DFT results

DFT-PBEsol predicts that triiron tetraselenide (C2/m) (-0.8% biaxial strain in the (010) plane) has a mean atomic volume of 15.3 Å³ per atom. In the lab, unstrained Fe3Se4 (C2/m) shows a volume of 17.70 Å³/atom (diffraction).
DFT-PBEsol gives Ag5I2PS4 (Amm2) (+1% biaxial strain in the (001) plane) a distance from iodine to the furthest atom in its first coordination sphere of 3.161 Å and a strain perpendicular to the (001) plane of -1.700 %.
DFT-PBEsol gives InKS2 (R-3m) (+0.75% biaxial strain in the (0001) plane) an electron effective mass m* of 0.21 m0.
PBEsol+U predicts that HgLi6O4 (P4_2/nmc) has a hole conductivity effective mass (directional harmonic mean) of 1.973 m0.
DFT-PBE predicts that Li2NbO6Ta (R3) (at 7.5 GPa) has a volume change of -7.794 %.
SevenNet-l3i5 (machine-learned potential) gives O6SnSr2Ti (I4/m) (+1% uniaxial strain along [001]) a strain energy E_s of 0.826 meV per atom and a stress along the uniaxial loading direction (positive for tension) of 2.013 GPa.
DFT-PBEsol predicts that CdMnSe2 (R3m) (remark: not the ground state) has a softest optical mode frequency at q = 0 (negative if unstable) of 34.11 cm-1.
PET-OMat-S (machine-learned potential) predicts that O4TiW (Cmmm) (-1% biaxial strain in the (010) plane) (remark: doubtful: it relaxed to a cell whose proportions differ from the given one's by over 8%) has a mean atomic volume of 11.4 Å³ per atom.
PW91 predicts that Ga7PSb6 (R3m) has a D(E) averaged from about 0.4 eV below to about 0.4 eV above E_F of 0.042 states/eV per atom.
PET-OMat-S+D3(BJ) (machine-learned potential) predicts that MoS2Te2W (P-6m2) has a formation energy of -0.48 eV atom⁻¹.
PET-OMat-S (machine-learned potential) gives Ge2Si2TiW (Amm2) a mean atomic volume of 14.8 Å³ per atom.
MACE-MPA-0 (machine-learned potential) gives Co2FeNi2Pt3 (P4mm) a shear modulus (VRH average) of 86.74 GPa, a Hill Young's modulus E_H of 229.1 GPa, a second-order elastic constant C11 of 364.5 GPa, a second-order elastic constant C12 of 109.2 GPa, a second-order elastic constant C13 of 182.8 GPa and a second-order elastic constant C33 of 246.1 GPa.
PBE+D3(BJ) predicts that CuO2Sn (P4mm) (remark: without LO-TO splitting) has a highest phonon wavenumber at q = 0 (without LO–TO splitting) of 530 cm-1.
PBEsol+D3(BJ) gives Pb2ZnO3 (C2/m) (on the lattice of Sn2ZnO3) a hole conductivity effective mass (directional harmonic mean) of 0.916 m0.
DFT-PBE predicts that Ti2Fe2Pb (P4/mbm) has a maximum site-projected spin moment of 1.760 μ_B.
PET-OMat-S (machine-learned potential) gives As3B2Ga (Imm2) (+1% biaxial strain in the (001) plane) a mean atomic volume of 17.0 Å³ per atom.
DFT-r2SCAN predicts that Co2Ge6IrMn3 (Cmmm) has a magnetization M of 0.51 μ_B/atom.
GFN1-xTB (tight binding) gives zirconium diselenide (P-3m1) (at 3 GPa) (remark: doubtful: it relaxed to a cell whose proportions differ from the given one's by over 8%) a mean atomic volume of 23.0 Å³ per atom.
DFT-PBE gives fcc iron a D(E) averaged from about 0.2 eV below to about 0.2 eV above E_F of 1.469 states/eV per atom, a mean carrier speed at the Fermi energy of 3.754 10⁵ m/s, a spin polarisation in the vicinity of the Fermi level of 13.95 % and a maximum site-projected spin moment of 1.027 μ_B. Measurements on it find an ordered moment of 0.7 μB (γ, for Fe, neutron diffraction).
DFT-r2SCAN predicts that InBP2 (P-4m2) (+3% biaxial strain in the (001) plane) has a strain energy E_s of 16.55 meV per atom and an average in-plane normal stress (+ tensile, − compressive) of 4.811 GPa.
rev-vdW-DF2 predicts that Zn2SeS (P-4m2) has a second-order elastic constant C33 of 88.02 GPa, a second-order elastic constant C44 of 39.42 GPa, a Poisson's ratio (Voigt–Reuss–Hill average) of 0.308, a longitudinal sound velocity v_l (polycrystalline) of 4.729 km s⁻¹, a transverse wave speed c_T in a polycrystalline solid of 2.491 km s⁻¹ and a Debye temperature from elastic wave velocities of 297.3 K.
DFT-HSE06 gives In2N5Sc2Y (Imm2) a computed minimum direct band gap of 2.417 eV.
DFT-PBE predicts that LaNbO4 (Pmc21) has a ρ of 5.838 g/cm^3, a mean distance to the closest neighbouring atom of 2.050 Å, a lattice parameter along the a axis of 5.483 Å, a unit cell dimension b of 5.583 Å, a cell length c of 5.497 Å and a ⟨d_NN⟩ (La site, 7-fold coordination) of 2.511 Å. In experiments on LaNbO4 (monoclinic, C2/c), the density is 5.906 g/cm³ (powder, X-ray density, XRD unit cell).
DFT-PBEsol gives bismuth scandate (R3c) a formation energy of -2.46 eV atom⁻¹.